Sb₂O₂BrI (P4mm) by PBE+D3 → calculated smallest direct gap 1.656 eV
wurtzite InAs (P63mc) by HSE06 → calculated smallest direct gap 0.189 eV; vs experiment: InAs (wurtzite, P63mc): band gap 0.48 eV (nanostructure, 10 K, polarized photocurrent spectroscopy)
MgSnSi₂O₇ (C2), applied [001]–[010] shear of +1.12% by LAK → calculated smallest direct gap 4.134 eV
Na₂AuCuO₄ (Amm2) by mBJ → calculated smallest direct gap 2.054 eV
HfTi₃O₈ (Immm) by HSE06 → calculated smallest direct gap 3.669 eV
Ga₂AlPAs₂ (I-4m2), biaxial ε∥ = -2.4%, (100) plane by PBEsol+D3(BJ) → calculated smallest direct gap 1.103 eV
AgLi6BiO6 (R-3m) by PBEsol → calculated smallest direct gap 0.558 eV
Sn4S2SeTe (Pmm2) by HSE06@PBE (remark: doubtful: the step to a band edge, which was taken from another method's bands, may not hold here) → calculated smallest direct gap 0.597 eV
rock salt NaCl, at 1 gigapascals by r²SCAN → calculated smallest direct gap 6.189 eV; vs experiment: NaCl (Fm-3m) at ambient pressure: band gap 9.0 eV
GeSiO₄ (C2), biaxial ε∥ = +2.4%, (001) plane by PBEsol → calculated smallest direct gap 4.287 eV
MoSeTe (R3m), biaxial ε∥ = -1.2%, (0001) plane by GW (G0W0@PBEsol) → calculated smallest direct gap 1.710 eV
LiCdCoF₆ (P-31c), nonmagnetic calculation by HSE03 → calculated smallest direct gap 4.731 eV
InGaSe₂, 2D sheet by HSE06@PBE → calculated smallest direct gap 2.625 eV
CdZn₂O₃ (Imm2), (001) biaxial strain, ε∥ = +1.5%, ε⊥ = 0 by PBEsol (remark: doubtful: the gap is so narrow that the bands may be crossed or inverted) → calculated smallest direct gap 0.078 eV
Hf₂SnSiO₈ (P-1), biaxial ε∥ = +0.5%, (010) plane by HSE06@PBE → calculated smallest direct gap 4.799 eV
GeC (P6₃/mmc) by HSE06@PBE → calculated smallest direct gap 0.827 eV
Sn₃Si₇ (R3m), biaxial ε∥ = -1.6%, (0001) plane by HSEsol → calculated smallest direct gap 0.862 eV
PbZnS₂ (P3m1), in the unit cell of PbZnSe₂ by HSE06@PBE → calculated smallest direct gap 1.605 eV
Al₈AsPSb₆ (Amm2), applied [001]–[100] shear of +1.8% by LDA → calculated smallest direct gap 0.719 eV
Li₂TaNbO₆ (R3), biaxial ε∥ = +0.75%, (0001) plane by HSE06@PBE → calculated smallest direct gap 5.454 eV
InAlSb₂ (P3m1), applied [11-20]–[0001] shear of +1.8% by GW (G0W0@LDA) → calculated smallest direct gap 0.845 eV
baddeleyite-type HfO₂, applied [001]–[010] shear of +1.8% by PBE0@PBE → calculated smallest direct gap 6.676 eV; vs experiment: unstrained HfO2 (monoclinic, P21/c): smallest direct gap 5.61 eV (powder, 300 K, diffuse reflectance)
Cs3LiGe4 (Pnma) by HSE06 → calculated smallest direct gap 1.727 eV
KLiH2O2 (Pm) by PBEsol → calculated smallest direct gap 3.120 eV